DFT results

When tetragonal PdSn2 [I4/mcm] is calculated with r2SCAN, the average volume per atom is 21.1 Å³/atom. Experimentally, PdSn2 (I41/acd) has a volume of 21.37 Å³/atom (diffraction).